When KAuH2 [P4/mmm, tetragonal] is calculated with HSE06, the theoretical Eg (direct) is 2.95 eV. When the cation-first GaInAs2/InAs interface with InAs under −0.5% strain is calculated with PBEsol, the magnitude of the barrier strain is 3.12 %. Experimentally, SrCo2Al9 (P6/mmm) has a band gap of 0 eV (a metal, no gap). When SrCo2Al9 [P6/mmm, hexagonal] is calculated with r2SCAN, the theoretical E_gap is 0.0 eV. When Al-doped 4H-SiC (N_Al = 10^17.7 cm⁻³, T_growth = 2000 °C, anion share = 1) is calculated with VASP (PBEsol), the log10 p (cm^-3) is 17.24, the log10 of the compensating charge density in e/cm³ is 14.17, the log10 of the solid solubility limit in atoms/cm³ is 20.53 and the solute supersaturation Δμ is -1.76 eV.